DFT results

Within MACE-MPA-0 (machine-learned potential), MoW2Si6 (#21) (ε_[001] = -1%, uniaxial) is found to have a volume of 13 Å³ per atom.
Al3In2NP4 (#8) (+2% equibiaxial strain in (010)) was studied in PBEsol, where its volume equals 20 Å³ per atom.
SnO (#31) (+1.2% equibiaxial strain in (010)) was studied in LDA, where its volume equals 18 Å³ per atom. In the lab, unstrained SnO (P4/nmm) shows a volume of 17.48 Å³/atom (diffraction).
SnSi4CGe4 (#8) was studied in PET-MAD-S 1.6 (machine-learned potential), where its volume equals 20 Å³ per atom.
Ti2CaBaO6 (#121) was studied in PBEsol, where its volume equals 12 Å³ per atom.
Within PBE+U, MnCd4O5 (#12) is found to have a volume of 13 Å³ per atom.
Within PET-MAD-S 1.6 (machine-learned potential), defect chalcopyrite In2ZnTe4 is found to have a volume of 34 Å³ per atom.
Al6PAs3Sb2 (#156) was studied in PBE, where its volume equals 25 Å³ per atom.